First-principles data

NpAs2 (P4/nmm)
functional: r2SCAN
As–As nearest-neighbor distance: 2.83 angstrom
Np–As nearest-neighbor distance: 2.89 angstrom

SrMg3Cu8 (R3m)
functional: r2SCAN
remark: metallic, and in good metals electrons carry most of the heat
Pugh's ratio B/G: 2.49
longitudinal speed of sound: 4.62 km/s
sound velocity v_T (shear mode): 2.36 km/s
mean acoustic wave velocity: 2.65 km/s
Debye temperature (Θ_D): 317 K
κ_min: 0.84 W m⁻¹ K⁻¹

orthorhombic SrPdTl2 (Cmcm, #63)
functional: r2SCAN
Pd 4d orbital occupancy per atom: 9.4
palladium 4d band centre (filled states only, Fermi level at zero): -2.86 eV
Tl 6s orbital occupancy per atom: 1.5
thallium 6s band centre (filled states only, Fermi level at zero): -6.56 eV
Tl 6p orbital occupancy per atom: 2.1
thallium 6p band centre (filled states only, Fermi level at zero): -2.38 eV

orthorhombic LaMg3Pt2 (Immm, #71)
functional: r2SCAN
real part of the relative permittivity at 633 nm: -7.7
imaginary permittivity ε″ at 633 nm: 12

Cs2PtF6 (P-3m1)
functional: r2SCAN shifted to the HSE06 gap
static refractive index n(0): 1.60
high-frequency dielectric constant ε_∞: 2.57
refractive index n (λ = 589 nm): 1.62
long-wavelength Δn: 0.022
optical birefringence at 589 nm: 0.023
Abbe's number: 57
expt.: refractive index = 1.568 (powder, at 589 nm, in the basal plane, grain immersion in white light)

beta-USi2
functional: r2SCAN
C11: 192 GPa
C12: 107 GPa
C13: 50.3 GPa
C33: 155 GPa
C44: 89.7 GPa

YSbO4 (I41/a)
functional: r2SCAN shifted to the HSE06 gap
index of refraction at 589 nm for light polarized perpendicular to the c-axis: 2.00
refractive index along the c axis at 589 nm: 1.96

tetragonal CoHf2N2 (I4/mmm, #139)
functional: r2SCAN
Co–N nearest-neighbor distance: 1.96 angstrom
Hf–N nearest-neighbor distance: 2.24 angstrom